Computed values

LaZnAl (C2/m), neutral C_i, 24-atom host supercell
functional: GGA-PBEsol
density of states within about 0.4 eV of the Fermi level: 0.561 states/eV per atom

Y4AuAg3 (P4/mmm), neutral Ag_i, 32-atom host supercell
functional: GGA-PBEsol
density of states within about 0.4 eV of the Fermi level: 0.712 states/eV per atom

Cu3AsS4 (P-43m), Se_S, substitution level 1/16
functional: GGA-PBEsol
density of states within about 0.4 eV of the Fermi level: 0.389 states/eV per atom

LaHfAu2Ga2 (Amm2), neutral Hf-on-Ga antisite, 24-atom cell
functional: HSE06
density of states within about 0.4 eV of the Fermi level: 0.475 states/eV per atom

NpTe (Fm-3m), Ta substituting for Np, 1 in 16
functional: r²SCAN
density of states within about 0.4 eV of the Fermi level: 0.750 states/eV per atom
spin polarisation near the Fermi level: 37.83 %
net spin moment of the cell: 62.76 μB
largest spin moment on one atom: 4.112 μB

Hf2GaN (R3m), neutral Ga-on-Hf antisite (site 1 of 2), 28-atom cell
functional: GGA-PBEsol
density of states within about 0.4 eV of the Fermi level: 0.343 states/eV per atom

Cr2B (I4/mcm)
functional: GGA-PBEsol
density of states within about 0.4 eV of the Fermi level: 0.818 states/eV per atom

HfCo4Ag (F-43m)
functional: r2SCAN+rVV10
density of states within about 0.4 eV of the Fermi level: 0.924 states/eV per atom
spin polarisation near the Fermi level: -56.18 %
largest spin moment on one atom: 1.742 μB

ZrPd2 (I4/mmm)
functional: r2SCAN+SOC
density of states within about 0.4 eV of the Fermi level: 0.523 states/eV per atom

Cu6ZnO8 (Fm-3m)
functional: LDA
density of states within about 0.4 eV of the Fermi level: 0.474 states/eV per atom

Sr2Au3Ga6 (P31m), neutral V_Sr, 33-atom host supercell
functional: GGA-PBEsol
density of states within about 0.4 eV of the Fermi level: 0.413 states/eV per atom

TiZnIn2 (P4/mmm), Li_Zn, substitution level 1/8
functional: r2SCAN+SOC
density of states within about 0.4 eV of the Fermi level: 0.357 states/eV per atom

BaAuGe (P2_13)
functional: r2SCAN+rVV10
density of states within about 0.4 eV of the Fermi level: 0.451 states/eV per atom

A15 Mo3Ge, W_Mo, substitution level 1/24
functional: r²SCAN
density of states within about 0.4 eV of the Fermi level: 0.481 states/eV per atom

B2 VRu, Ag_V, substitution level 1/16
functional: HSE12s
density of states within about 0.4 eV of the Fermi level: 0.665 states/eV per atom

HfZr2TaS8 (C2/m), Se_S (site 3 of 4), substitution level 1/16
functional: r2SCAN+SOC
density of states within about 0.4 eV of the Fermi level: 0.286 states/eV per atom

CsCl-type FeAl
functional: vdW-DF-C09
density of states within about 0.4 eV of the Fermi level: 1.173 states/eV per atom
spin polarisation near the Fermi level: -56.51 %
largest spin moment on one atom: 0.664 μB
experiment: ordered moment = 0 μB (for Fe)

Be4B (P4/nmm), neutral V_Be (11-fold site), 40-atom host supercell
functional: GGA-PBEsol
density of states within about 0.4 eV of the Fermi level: 0.112 states/eV per atom

RuNi3Al4 (Cmmm), Au_Ru, substitution level 1/4
functional: optPBE-vdW
density of states within about 0.4 eV of the Fermi level: 0.473 states/eV per atom

Mn2CoO6 (C2/m)
functional: rVV10
remark: not the ground state
density of states within about 0.4 eV of the Fermi level: 0.531 states/eV per atom
spin polarisation near the Fermi level: -13.83 %
largest spin moment on one atom: 2.526 μB

TaTi3C4 (Cmmm)
functional: r2SCAN+D3(BJ)-ATM+SOC
density of states within about 0.4 eV of the Fermi level: 0.227 states/eV per atom

Ti2MnPd9 (P4/mmm), neutral V_Mn, 48-atom host supercell
functional: r²SCAN
density of states within about 0.4 eV of the Fermi level: 0.605 states/eV per atom
spin polarisation near the Fermi level: 2.60 %
net spin moment of the cell: 13.11 μB
largest spin moment on one atom: 4.151 μB

Nb2MoWS6Se2 (P1)
functional: r2SCAN+D3(BJ)
density of states within about 0.4 eV of the Fermi level: 0.415 states/eV per atom
energy of mixing from NbMoS3Se and NbWS3Se in the Cm structure: -1.429 meV/atom

Mn2AgSnSe4 (I-42m), In_Sn, substitution level 1/4
functional: GGA-PBEsol
density of states within about 0.4 eV of the Fermi level: 0.247 states/eV per atom
net spin moment of the cell: 0.000 μB
largest spin moment on one atom: 3.918 μB